wurtzite GaP
functional: GFN1-xTB (tight binding)
B$_{0}$: 69 GPa
lab value: GaP (F-43m): bulk modulus = 88.7 GPa

MoHfSe₃Te [P3m1], +2.25% shear strain between [11-20] and [0001]
functional: optB88-vdW
theoretical electronic band gap: 0.0 eV